Calculated properties

formula  space group  case  expt.  method  calculated energy band gap [eV]
KCuO  I4/mmm  -  -  r2SCAN+rVV10  1.59
TaRu3Ga2  P4/mmm  -  -  HSE06  0.00
K2TlVSe4  I-42m  uniaxial [001] strain of +2%  -  AM05  1.23
Mg2Cd3S5  R3m  at 0.5 GPa  -  r²SCAN  2.17
MoTaCN  P31m  -  -  LAK  0.00
ZnSiSe3  R-3  -  -  HSEsol  1.55
Cs2SrPb2Se4  C2/m  (001)-plane biaxial strain: -1%  -  r2SCAN+rVV10  1.39
Nb4N3  Cmmm  -  Nb4N3 (tetragonal, I4/mmm): band gap 0 eV (a metal, no gap)  r2SCAN+D3(BJ)  0.00
Li2ThGeSe4  P2/m  -  -  TPSSh  1.58
Sc4Co  I4/m  -  -  PBEsol  0.00
Ta4GaC2P  P-6m2  -  -  MS-B86bl  0.00
hexagonal close-packed Al  -  uniaxial [0001] strain of -0.8%  unstrained Al (Fm-3m): band gap 0 eV (a metal, no gap)  LDA (VWN)  0.00
IrPTe  Pca2_1  -  -  LDA  0.69
ordered SnSe0.8Te0.2  R-3m  in the unit cell of Pb5Se4Te  unstrained SnSe0.8Te0.2 (alloy, Pnma): optical gap 0.6 eV (298 K, Te content approximately 20%, near solubility limit)  HISS  0.16
BiGaO3  Cm  -  -  HSE06  3.35
rock-salt TaC  Fm-3m  -1.5% biaxial strain in the (110) plane, other dimensions held  -  AM05  0.00
Cu2CdGeSe2S2  P1  -  -  evGW0@PBEsol  0.65
CoPdCu2N  P4/mmm  (001) biaxial strain, ε∥ = -4.5%, ε⊥ = 0  -  SCAN+rVV10  0.00
ordered Cd0.75Zn0.25O  Pm  -  Cd0.75Zn0.25O (alloy, Fm-3m): optical gap 2.8 eV  AM05  0.00
CaAlPO  P6_3mc  -  -  HSE06  3.19
HgB2C8N8  P-3m1  (0001)-plane biaxial strain: +1.5%  -  r2SCAN+D3(BJ)  5.16
Li3Ta2NbO9  Cmmm  -  -  r2SCANh  3.34
SnSi2  P3m1  (0001) biaxial strain, ε∥ = +3.6%, ε⊥ = 0  -  r2SCAN0  1.12
ZnCd5Se2Te4  P3m1  -  -  r2SCAN+D4  0.77